First-principles data

cubic potassium hexachlorotellurate (#225)
functional: DFT-PBEsol
m_e*: 0.51 m₀

HfTiGe2 (Cmmm), +1.5% biaxial strain in the (100) plane
functional: DFT-PBEsol
d_max from Hf to its first coordination shell: 3.128 Å
lattice strain perpendicular to the (100) planes: -1.308 %

lead metastannate (#221), on the lattice of PbTiO3
functional: r2SCAN+rVV10
computed min. direct gap: 3.468 eV
experiment: unstrained PbSnO3 (Fd-3m): band gap 2.8 eV (powder, UV-vis diffuse reflectance)

Cd2HgF6 (P-3m1), -3% biaxial strain in the (0001) plane
functional: HSE06@PBE
computed min. direct gap: 3.816 eV

lead zirconium titanium oxide (Pb3ZrTi2O9) (#6), -1.6% uniaxial strain along [001]
functional: DFT-PBEsol
unit cell dimension a: 5.832 Å
unit-cell edge length b: 3.978 Å
c: 8.786 Å
density ρ: 8.034 g/cc
average nearest-neighbour interatomic distance: 2.014 Å
shortest center-to-vertex distance in the Ti coordination polyhedron: 1.754 Å

SrMnO3 (Pm-3m)
functional: SevenNet-0 (machine-learned potential)
remark: not the ground state
energy difference ΔE with respect to the P63/mmc phase: 29.08 meV atom⁻¹

LaPbAlNbO6 (#216)
functional: DFT-r2SCAN
cell volume per atom: 12.1 Å³ per atom

WNbS3Se, atomically thin sheet, +1.5% uniaxial strain in its plane, at right angles to a shortest lattice vector
functional: DFT-r2SCAN
remark: doubtful
work function φ: 6.01 eV